Task: estimate the DFT-LDA result for a Pb substitutional on Al (PbAl) in ScAgCuAl (F$\bar{4}$3m) (1 in 8) (remark: doubtful: it includes the strain energy of another functional's geometry).
Answer: substitutional energy 0.80 eV

Task: estimate the rVV10 result for Br substituting for Te (site 2 of 5) in WMo3Se3Te5 (P1) (1 in 10) (remark: doubtful: the cell isn't fully relaxed).
Answer: net spin magnetic moment per cell 0.236 μ_B and largest atomic spin magnetic moment 0.057 μ_B

Q: What does r2SCAN meta-GGA give for the (100) surface plane of Sc$_5$NO$_5$ (C2/m) (14.0 Å film)?
A: The surface formation energy is 2.62 J m⁻².

Task: estimate the rev-vdW-DF2 result for Ti$_3$Ta (Imm2).
Answer: theoretical E$_{gap}$ 0.00 eV
Measurements on Ti3Ta (phase not stated) find a band gap of 0 eV (a metal, no gap).

Task: estimate the HSE06 hybrid DFT result for the (100) surface plane of ordered Cd$_{0.6}$Zn$_{0.4}$Te (I$\bar{4}$m2) (6.7 Å film).
Answer: theoretical E$_{gap}$ 2.26 eV
Experimentally, Cd0.6Zn0.4Te (alloy, F-43m) has a band gap of 1.84 eV (film, 4.5 K, exciton photoluminescence plus binding energy).

Task: estimate the DFT (PBEsol) result for Sr2Pt3ZnGe4 (C222).
Answer: D(E) averaged from about 0.4 eV below to about 0.4 eV above E$_F$ 0.420 states/eV per atom

Q: What does HSE06 hybrid DFT give for Sc2Pd5Al (Pbam)?
A: The D(E) averaged from about 0.4 eV below to about 0.4 eV above E$_F$ is 0.416 states/eV per atom.

Q: What does r2SCAN meta-GGA give for a Zn substitutional on Al (ZnAl) (13-fold site) in Mn$_3$Al$_9$Si (P6$_3$/mmc) (1 in 18) (remark: doubtful: the moment doesn't fit the electron count, so bands are partly filled on this k-mesh)?
A: The net spin magnetic moment per cell is 10.77 μ_B and the largest atomic spin magnetic moment is 2.089 μ_B.